First-principles data

| Crystal | Symmetry | Case | Functional | Result | experiment |
|---|---|---|---|---|---|
| GaLaAsF | #129 | - | PBEsol | density of states within about 0.2 eV of the Fermi energy 0.474 states/eV per atom | - |
| L10 FeNi | #123 | -3% strain applied along the [100] axis | HSE06 | density of states within about 0.2 eV of the Fermi energy 0.291 states/eV per atom; electron spin polarization in an energy window around E_F -27.35 %; maximum atom-resolved spin moment 3.407 μB; uniaxial stress (+ tensile, − compressive) -9.260 GPa | unstrained FeNi (alloy, Fm-3m): ordered moment 2.6 μB (for Fe, neutron diffuse scattering) |
| Pd-In compound Pd2In3 | #164 | -2.4% strain applied along the [0001] axis | optB88-vdW | density of states within about 0.2 eV of the Fermi energy 0.327 states/eV per atom; E_strain 4.058 meV/atom; uniaxial stress (+ tensile, − compressive) -2.698 GPa | - |
| Cr-Mn compound Cr2Mn | #63 | - | r2SCAN+rVV10 | density of states within about 0.2 eV of the Fermi energy 1.072 states/eV per atom | - |
| Li-Cu compound Li2Cu | #123 | - | r2SCAN-L | density of states within about 0.2 eV of the Fermi energy 0.353 states/eV per atom | - |
| AlPd2 | I4/mmm | - | HSE06 | density of states within about 0.2 eV of the Fermi energy 0.299 states/eV per atom; mean carrier speed at the Fermi energy 8.475 10⁵ m/s | - |
| potassium zinc cadmium arsenide KZn2Cd2As3 | #166 | - | LDA | density of states within about 0.2 eV of the Fermi energy 0.105 states/eV per atom | - |
| NiAl2 | Cmmm | - | PBEsol | density of states within about 0.2 eV of the Fermi energy 0.415 states/eV per atom | - |
| HfTiRu2 | Fm-3m | +2.4% biaxial strain in the (001) plane | r²SCAN | density of states within about 0.2 eV of the Fermi energy 0.198 states/eV per atom; mean carrier speed at the Fermi energy 4.669 10⁵ m/s; E_strain 25.76 meV/atom; average in-plane stress (tensile positive) 10.60 GPa | - |
| Zr2C | P-31m | - | r2SCAN-L | density of states within about 0.2 eV of the Fermi energy 1.010 states/eV per atom | - |
| scandium tin oxide ScSnO2 | #166 | constrained to the InSnO2 lattice | SOGGA | density of states within about 0.2 eV of the Fermi energy 0.114 states/eV per atom | - |
| rock-salt titanium nitride | - | - | r²SCAN | density of states within about 0.2 eV of the Fermi energy 0.408 states/eV per atom; mean carrier speed at the Fermi energy 7.259 10⁵ m/s | - |